Computed values

| formula | symmetry | system | experiment | theory | remark | result |
|---|---|---|---|---|---|---|
| TiTaNb$_2$Ir$_8$ intermetallic | R3m | - | - | PET-OMat-S (machine-learned potential) | without LO-TO splitting | ω$_{max}$(Γ) 277 cm-1 |
| yttrium scandium indium nitride (Y$_2$ScInN$_4$) | Cm | ε$_{biax}$ = +2% in the (001) plane | - | r2SCAN meta-GGA | - | atomic volume 13.7 Å3/atom |
| scandium aluminum antimonide (Sc$_5$Al$_2$Sb$_7$) | C2/m | - | - | SevenNet-l3i5 (machine-learned potential) | - | bulk modulus B 54 GPa |
| γ-GaSe | R3m | - | band gap 2.0 eV | HSE06@PBE | - | calculated E$_g$ 1.70 eV |
| O$_6$Se$_2$TiZr$_3$ | Pm | - | - | HSE06 hybrid DFT | - | calculated E$_g$ 1.95 eV |
| niobium vanadium selenide (Nb$_4$VSe$_8$) | P6$_3$/mmc | at 4 GPa | - | HSE06 hybrid DFT | - | net spin moment 0.15 Bohr magnetons per atom |
| tantalum titanium carbide (Ta$_2$TiC$_3$) | P-3m1 | - | - | GGA-PBEsol | - | lattice parameter along the a axis 3.115 Å; c lattice constant 7.596 Å; crystallographic density D$_x$ 11.60 g/cm3; average nearest-neighbor distance ⟨d$_{NN}$⟩ 2.193 Å; smallest first-neighbour distance of carbon 2.181 Å; largest C–ligand distance in the first coordination shell 2.219 Å |
| magnesium lead silicide (Mg$_2$PbSi) | P6$_3$/mmc | - | - | GGA-PBEsol | - | lowest zone-center optical phonon frequency (negative if imaginary) -108.0 cm-1 |
| protactinium nitride (PaN) | P6$_3$mc | - | - | MACE-MPA-0 (machine-learned potential) | - | atomic volume 18.9 Å3/atom |
| BaN2 | I4/mmm | - | - | GGA-PBE | - | calculated E$_g$ 0.00 eV |
| platinum selenide (PtSe$_2$) | - | atomically thin sheet | - | GGA-PBE | - | mean 2D Young's modulus 66.04 N/m |
| N$_8$Si$_3$Zr$_3$ | P-6 | - | - | HSE06 hybrid DFT | - | calculated E$_g$ 3.27 eV |
| zinc blende GaP | F-43m | - | band gap 2.3 eV (p-type) | GGA-PBE | - | calculated E$_g$ 1.58 eV |
| ordered Hf$_{0.5}$Zr$_{0.5}$Ni$_3$ | P-6m2 | - | - | PET-OMat-S (machine-learned potential) | - | atomic volume 13.0 Å3/atom |
| Al$_3$P$_2$Sb | P3m1 | - | - | PBE+D4 | - | atomic volume 23.0 Å3/atom |
| FePt$_3$Ni$_2$ intermetallic | Pmmm | - | - | EAM (force field) | - | lowest zone-center optical phonon frequency (negative if imaginary) 31.90 cm-1 |
| Ba2SiN2Cl2 | C2/m | - | - | GGA-PBE | - | lowest zone-center optical phonon frequency (negative if imaginary) 69.48 cm-1; direction-averaged optical dielectric constant 3.503; directionally averaged long-wavelength refractive index 1.872 |
| ruthenium cobalt nickel silicide (Ru$_2$CoNi$_2$Si$_{10}$) | R3m | at 4 GPa | - | SCAN | - | electronic DOS in a window of about ±0.4 eV centered on the Fermi energy 0.306 states/eV per atom |
| hafnium tungsten oxide (HfWO$_5$) | Pmma | at 2.5 GPa | - | WC | doubtful: the gap is so narrow that the bands may be crossed or inverted | calculated direct band gap 0.086 eV |
| barium lead zirconium oxide (BaPbZr$_2$O$_6$) | Cmcm | - | - | MACE-MPA-0 (machine-learned potential) | - | atomic volume 15.1 Å3/atom |
| CoCrS2Cl2 | - | sheet | - | optB88-vdW | - | max. atomic spin moment m$_s$ 2.929 Bohr magnetons |
| La2C3 | I-43d | - | - | DFT-LDA | - | electronic DOS in a window of about ±0.4 eV centered on the Fermi energy 0.651 states/eV per atom |
| GeO$_8$SiSn$_2$ | Pm | ε$_{biax}$ = +1% in the (001) plane | - | GGA-PBEsol | - | calculated direct band gap 1.020 eV |
| Cs2AgCrCl6 | P-3m1 | +1% uniaxial strain along [11-20] | - | PET-OMat-S (machine-learned potential) | - | strain energy 0.155 meV/atom; tension-positive uniaxial stress 0.161 GPa |
| AsPPbZn | P3m1 | - | - | GGA-PBEsol | - | crystallographic density D$_x$ 6.356 g/cm3; average nearest-neighbor distance ⟨d$_{NN}$⟩ 2.485 Å; lattice parameter along the a axis 4.089 Å; c lattice constant 6.829 Å; mean distance d$_{avg}$ of the 4 nearest atoms from the Pb site 2.672 Å |
| indium gallium aluminum antimonide (In$_3$Ga$_2$AlSb$_6$) | P3m1 | ordered P3m1 structure with 12% unlike-atom pairs | - | MACE-MPA-0 (machine-learned potential) | - | E − E(P3m1 order, 0% unlike pairs) -0.590 meV/atom |
| chromium tantalum nitride (CrTaN$_2$) | R-3m | - | - | PET-OMat-S (machine-learned potential) | - | C$_{44}$ 151.3 GPa; Voigt-Reuss-Hill Poisson ratio ν$_{VRH}$ 0.327; isotropic aggregate V$_P$ 6.176 km/s; transverse elastic wave velocity in the polycrystal 3.131 km/s; Debye temperature Θ$_D$ from the average sound velocity 490.5 K |
| TiTaAl$_2$ intermetallic | Amm2 | ε$_{biax}$ = -1% in the (010) plane | - | GGA-PBEsol | - | largest Al–ligand distance in the first coordination shell 2.868 Å; out-of-plane strain normal to (010) 0.561 % |
| strontium chromium rhenium oxide (Sr$_2$CrReO$_6$) | Fm-3m | - | Sr2CrReO6 (Fm-3m): band gap 0.21 eV (film, optical absorption and electrical transport) | rSCAN | doubtful | calculated E$_g$ 0.00 eV |
| GeO$_8$Zr$_3$ | P2/m | - | - | rigid-ion Morse (force field) | - | VRH shear modulus G 119.5 GPa; aggregate Young's modulus Y (VRH) 312.0 GPa; Voigt-Reuss-Hill Poisson ratio ν$_{VRH}$ 0.305; isotropic aggregate V$_P$ 8.807 km/s; transverse elastic wave velocity in the polycrystal 4.661 km/s; Debye temperature Θ$_D$ from the average sound velocity 678.8 K |
| NaCl-type AsTm | - | - | - | r2SCAN meta-GGA | doubtful | electronic DOS in a window of about ±0.2 eV centered on the Fermi energy 2.537 states/eV per atom |
| tin niobium sulfide (SnNb$_2$S$_6$) | - | atomically thin sheet | - | PET-MAD-S 1.6 (machine-learned potential) | - | ΔH$_f$ -0.86 eV per atom |